{"formula": "TiAg", "sg": "P6̄m2", "xc": "AM05", "calculated band gap [eV]": 0.0}
{"formula": "ordered W₀.₅Mo₀.₅SSe", "sg": "P6̄m2", "case": "+3% biaxial strain in the (0001) plane, other dimensions held", "xc": "PBE+D3(BJ)", "minimum optical phonon frequency ω_min at the Γ point (imaginary modes negative) [1/cm]": 27.15}
{"formula": "FeSi-type OsSi", "sg": "P213", "xc": "hybrid DFT (HSE06)", "calculated smallest direct gap [eV]": 1.210, "experiment": "band gap 0.34 eV (cubic FeSi type, 300 K)"}
{"formula": "ordered Mg₂ZrSi₀.₅Ge₀.₅N₄", "sg": "P1", "xc": "SevenNet-l3i5 (machine-learned potential)", "minimum optical phonon frequency ω_min at the Γ point (imaginary modes negative) [1/cm]": 121.9}
{"formula": "ordered Cd₀.₅Zn₀.₅Sn₂O₅", "sg": "Amm2", "case": "-2% biaxial strain in the (010) plane", "xc": "MACE-MPA-0 (machine-learned potential)", "volume [Å³/atom]": 14}
{"formula": "Au₆HgSn", "sg": "R3̄m", "xc": "DFT (PBEsol)", "DOS within ~0.2 eV of E_F [states/eV per atom]": 0.281}
{"formula": "CoNi₇Al₈", "sg": "Pmmm", "case": "-1% biaxial strain in the (001) plane", "xc": "DFT (PBE)", "DOS within ~0.4 eV of E_F [states/eV per atom]": 0.463, "spin polarization near the Fermi level [%]": -1.76, "largest on-site spin moment [μB]": 0.504, "E_strained − E_unstrained [meV per atom]": 1.191, "average of the two in-plane principal stresses (tension taken as positive) [GPa]": -1.493}
{"formula": "Ru3Co2Ni", "sg": "P-3m1", "xc": "DFT (r2SCAN)", "calculated band gap [eV]": 0.0}
{"formula": "HfZr2TiO8", "sg": "C222", "case": "-3% biaxial strain in the (001) plane", "xc": "DFT-LDA", "remark": "doubtful", "direction-averaged hole mass m_h (harmonic mean) [mₑ]": 2.279}
{"formula": "Ta₅SbAs₃", "sg": "Cm", "case": "+1% biaxial strain in the (001) plane", "xc": "DFT (r2SCAN)", "DOS within ~0.2 eV of E_F [states/eV per atom]": 0.329}
{"formula": "ordered AlAs₀.₅Sb₀.₅", "sg": "R3m", "case": "+1.2% shear strain between [0001] and [1-100]", "xc": "DFT (PBE)", "E_strained − E_unstrained [meV per atom]": 0.352, "shear component of the stress tensor [GPa]": 0.350}
{"formula": "Zn2SSe", "sg": "P3m1", "case": "+3% biaxial strain in the (0001) plane", "xc": "Stillinger-Weber (force field)", "volume [Å³/atom]": 22}
{"formula": "NiBi2SiO6", "sg": "R3", "xc": "PBE+U", "average electron effective mass [mₑ]": 0.60}
{"formula": "NiAs-type MnSe", "xc": "DFT (r2SCAN)", "calculated smallest direct gap [eV]": 1.538, "experiment": "MnSe (F-43m): band gap 3.4 eV (film)"}
{"formula": "MoHfS₄", "sg": "P6̄m2", "case": "on the lattice of MoReS4", "xc": "DFT-LDA", "calculated band gap [eV]": 0.0}
{"formula": "Y2Zr2O5Se2", "sg": "I4/mmm", "case": "at 4 GPa", "xc": "PET-OMAD-S (machine-learned potential)", "volume [Å³/atom]": 16}
{"formula": "As2S3", "sg": "C2/m", "case": "on the lattice of P2S3", "xc": "PBE+D3(BJ)", "calculated smallest direct gap [eV]": 0.621, "experiment": "unstrained As2S3 (phase not stated): smallest direct gap 2.8 eV (single crystal, absorption)"}
{"formula": "La2RuAlO6", "sg": "P4/mmm", "case": "at 4 GPa", "xc": "DFT (PBEsol)", "remark": "doubtful", "largest on-site spin moment [μB]": 0.401}
{"formula": "ordered Cd₀.₅Zn₀.₅S", "sg": "P3m1", "case": "+1.5% uniaxial strain along [1-100]", "xc": "DFT (PBE)", "average electron effective mass [mₑ]": 0.14}
{"formula": "Mg₅ZnO₆", "sg": "P31m", "xc": "rigid-ion Morse (force field)", "volume [Å³/atom]": 12}
{"formula": "GaB₅N₅P", "sg": "P3m1", "xc": "GFN1-xTB (tight binding)", "remark": "without LO-TO splitting", "ω_max(Γ) [1/cm]": 1112}
{"formula": "BaSr₂MgGe₂O₈", "sg": "P3̄m1", "case": "-1.5% biaxial strain in the (0001) plane", "xc": "SevenNet-l3i5 (machine-learned potential)", "E_strained − E_unstrained [meV per atom]": 3.970, "average of the two in-plane principal stresses (tension taken as positive) [GPa]": -3.022}
{"formula": "ordered Sn₀.₅Ge₀.₅Bi₂Te₄", "case": "two-dimensional crystal", "xc": "HSE06@PBE", "remark": "doubtful", "ionization potential (IP) [eV]": 5.3}
{"formula": "Sc2TiBiO6", "sg": "R3", "xc": "SevenNet-0 (machine-learned potential)", "K_0 [GPa]": 131}